C2N4O4Se3 in C2/c / r2SCAN+D3(BJ) / cell volume per atom 16.0 Å3/atom
NbRh2Co intermetallic in P4/mmm / HSE06 / electronic DOS in a window of about ±0.2 eV centered on the Fermi energy 0.370 states/eV per atom / average vF 5.857 10⁵ m/s
Sc4AsTeSe3 in P-1, P-1 configuration, 39% heteroatomic pairs / HSE06 (remark: doubtful: it includes the strain energy of another functional's geometry) / energy relative to the Cm ordering -9.855 meV/atom
gamma-tellurium(IV) oxide, under uniaxial strain of -1% in the [001] direction / PBEsol / cell volume per atom 14.9 Å3/atom; vs lab value: unstrained TeO2 (P212121): volume = 15.23 Å³/atom (diffraction)
Al3InS4F4 in P3m1 / GAM / average electronic part of the relative permittivity 3.396 / static refractive index n(0) averaged over directions 1.843 / birefringence (ne − no) -0.346
tantalum tungsten titanium carbide Ta2W3TiC6 in P4mm / LDA / electronic DOS in a window of about ±0.4 eV centered on the Fermi energy 0.400 states/eV per atom
Ba3CoNb2O9 in P-3m1, +6.75% shear strain between [0001] and [11-20] / AM05 / net magnetization 0.20 μB/atom; vs lab value: unstrained Ba3CoNb2O9 (P-3m1): saturation moment per atom = 0.14 μB (powder, in a saturating field, 0.64 K, high-field VSM)
barium calcium magnesium arsenide BaCaMg4As4 in Cmme / r2SCAN+D3(BJ) / cell volume per atom 24.0 Å3/atom
chalcopyrite zinc tin diarsenide, (001) in-plane biaxial strain of -1.5% / HSE06 / cell volume per atom 25.0 Å3/atom; vs lab value: unstrained ZnSnAs2 (I-42d): volume = 25.04 Å³/atom (diffraction)
titanium carbide Ti6C in P-31m / HISS / computed Eg 0.00 eV
TiCoCu intermetallic in I4mm, ε_biax = +2.4% in the (001) plane, all other strains zero / r2SCAN-L / net magnetization 0.18 μB/atom
SnGeO3 in P-31m / r2SCAN+rVV10 / cell volume per atom 13.0 Å3/atom
Nb5Re2 intermetallic in R-3m / PET-OMat-S (machine-learned potential) / shear modulus (VRH average) 79.87 GPa / VRH Young's modulus 214.0 GPa / C11 323.1 GPa / C12 167.5 GPa / C13 175.9 GPa / C33 314.7 GPa
Ru3RhNiAl5 intermetallic in P4mm / SevenNet-l3i5 (machine-learned potential) (remark: without LO-TO splitting) / top zone-centre optical mode 370 cm-1
AuCu5 intermetallic in Pmmn, under uniaxial strain of +0.75% in the [001] direction / PET-OMat-S (machine-learned potential) / cell volume per atom 12.9 Å3/atom
Li9Zn2 in C2/m / MACE-MPA-0 (machine-learned potential) / cell volume per atom 17.4 Å3/atom